Simulation summary

[HSE12s] monoclinic BiAuMgTe3 in P21/m, no. 11, (100) surface, t_film = 8.4 Å (remark: doubtful: the smearing may have much effect on the result): theoretical band-gap energy = 0.00 eV
[HSE06] YTi2Ir2, (100) film, about 8 Å thick (on the ordered crystal's own axes), with Rh for the outermost Ir: theoretical band-gap energy = 0.00 eV
[r2SCAN] orthorhombic Rb3CsGe2Cl6Br2 in Amm2, no. 38: theoretical band-gap energy = 1.75 eV
[HSE06] orthorhombic Ga4Sr3 in Immm, no. 71, (010) surface, t_film = 7.1 Å: theoretical band-gap energy = 0.00 eV
[PBEsol] monoclinic Sc4AsTe4 in C2/m, no. 12, (010) surface, t_film = 4.0 Å: theoretical band-gap energy = 0.00 eV
[HSE06] CuRh3Ti2, thin film exposing the (10-10) face, parent-cubic {211} orientation, with a thickness of about 7 Å: theoretical band-gap energy = 0.00 eV
[HISS] rhombohedral Cr2Ti2C3N in R-3m, no. 166, (11-20) surface, t_film = 7.3 Å: theoretical band-gap energy = 0.00 eV
[evGW0@r²SCAN] monoclinic In2RbCsBr4 in C2, no. 5: theoretical band-gap energy = 4.06 eV
[r²SCAN+D3(BJ)-ATM] alpha-dilithium oxide, (311) surface, t_film = 5.5 Å: theoretical band-gap energy = 2.63 eV; vs experimental value: bulk Li2O (Fm-3m): band gap = 8.0 eV
[r2SCAN] rhombohedral TiZrHf2N4 in R-3m, no. 166: theoretical band-gap energy = 0.00 eV
[r2SCAN] tetragonal Pt3Fe2Mo in P4/mmm, no. 123, (110) surface, t_film = 3.8 Å: theoretical band-gap energy = 0.00 eV
[revPBE0] Hg2Zn3Se3STe in Pm: theoretical band-gap energy = 1.37 eV
[PBEsol] tetragonal CuAgSb in P4/nmm, no. 129, (100) surface, t_film = 12.5 Å: theoretical band-gap energy = 0.00 eV
[HISS] cubic IrKCs2F6 in Fm-3m, no. 225: theoretical band-gap energy = 5.94 eV
[HISS+SOC] LaPdAuSn2 in P21/m: theoretical band-gap energy = 0.00 eV
[r²SCANh] monoclinic Ga8Cd2Sb8TeS in Pm, no. 6: theoretical band-gap energy = 0.83 eV